Calculated properties

Calculations on hexagonal GST-147 (space group P-3m1, no. 164) (+2.4% (0001) biaxial strain) with HSE03 yield a calculated smallest direct gap of 0.285 eV.

With r2SCAN+rVV10, we obtain for NaAlTe2 (space group Amm2, no. 38) (with the lattice vectors of AgAlTe2) a density of states within about 0.2 eV of the Fermi level of 0.432 states/eV per atom and a mean Fermi velocity of 4.718 10⁵ m/s.

With optB86b-vdW, we obtain for silicon-I a volume of 20.3 Å³ per atom. Experiment gives it a volume of 20.02 Å³/atom (300 K, diffraction).

Calculations on WMo3Se4Te4 (space group Pm, no. 6) with PBE yield a hole mass (harmonic mean over directions) of 1.343 m_e.

With PBEsol, we obtain for InGaAlP3 (space group P3m1, no. 156) a hole mass (harmonic mean over directions) of 0.236 m_e, a shear modulus (Hill average) of 42.02 GPa, a Young's modulus (Hill average) of 106.9 GPa, an elastic constant C11 of 139.9 GPa and an elastic constant C12 of 48.83 GPa.

Calculations on InGa3Se2S2 (space group P3m1, no. 156) (under uniaxial strain of -1.5% in the [1-100] direction) with PBE+D3(BJ) yield an energy relative to the unstrained cell of 1.415 meV/atom and a uniaxial stress, positive in tension of -1.255 GPa.

With GLLB-SC, we obtain for In2GeSiO7 (space group Cm, no. 8) (under uniaxial strain of -3% in the [100] direction) a calculated smallest direct gap of 5.117 eV.

With r2SCAN, we obtain for L10 iron palladium (space group P4/mmm, no. 123) (under 10 GPa pressure) (remark: without LO-TO splitting) a top optical phonon of 276 cm⁻¹.

Calculations on WMoTeSe3 (space group P1) (-1% uniaxial strain along [001]) with r2SCAN+rVV10 yield a volume of 21.8 Å³ per atom.

With r2SCAN+rVV10, we obtain for ScB7N8 (space group Imm2) a density of states within about 0.4 eV of the Fermi level of 0.104 states/eV per atom.

Calculations on Sn2Ge3SiN8 (space group Pm, no. 6) with PBE0@PBE yield a calculated smallest direct gap of 3.177 eV.

With PBE+D3(BJ), we obtain for Hf2Mo2Se5Te3 (space group P3m1, no. 156) an energy of formation of -0.67 eV per atom.

With PBEsol, we obtain for GaAlN2 (space group P3m1, no. 156) (+0.8% (0001) biaxial strain) (remark: without LO-TO splitting) a top optical phonon of 759 cm⁻¹.

With PBEsol, we obtain for AgCuAl (space group P3m1) a density of states within about 0.2 eV of the Fermi level of 0.295 states/eV per atom, a mean Fermi velocity of 9.327 10⁵ m/s, a shear modulus (Hill average) of 38.98 GPa, a Young's modulus (Hill average) of 105.5 GPa, an elastic constant C11 of 173.9 GPa and an elastic constant C12 of 98.97 GPa.

Calculations on RbSr3AsSe2 (space group P4/mmm, no. 123) (-1% (001) biaxial strain) with vdW-DF-cx yield a volume of 35.2 Å³ per atom.

Calculations on Rb2PdF6 (space group Fm-3m) with LDA (VWN) yield a mean electron mass of 2.45 electron masses.

Calculations on PbGeO2 (space group Cm, no. 8) with LDA yield a mean electron mass of 0.37 electron masses.

With revTPSS, we obtain for NiRhCo2 (space group P3m1, no. 156) (with the lattice vectors of RuRhCo2) a net moment of 1.20 μB per atom.

With PBE+U, we obtain for Ag2Mn2B2O7 (space group P-31c) a net moment of 0.61 μB per atom.

Calculations on Tm2CoB2 (space group Pnma) with PBE yield an energy of formation of -0.21 eV per atom.

Calculations on CoPtCu2 (space group Cmmm) with EAM (force field) (remark: without LO-TO splitting) yield a top optical phonon of 283 cm⁻¹.

With PBEsol, we obtain for MnFePd6 (space group P4/mmm) (remark: doubtful: it includes the strain energy of another functional's geometry) an energy of formation of -0.14 eV per atom.

With PBE+U, we obtain for GdFe6Al6 (space group Immm) a net moment of 0.22 μB per atom. Experiment gives Gd(Fe0.50Al0.50)12 (alloy, ThMn12 type, I4/mmm) a saturation moment per atom of 0.162 μB (300 K, magnetization).

Calculations on Pd4GeTi (space group P-6m2, no. 187) (with the lattice vectors of Pd4GeSn) with r2SCAN yield a density of states within about 0.2 eV of the Fermi level of 0.722 states/eV per atom.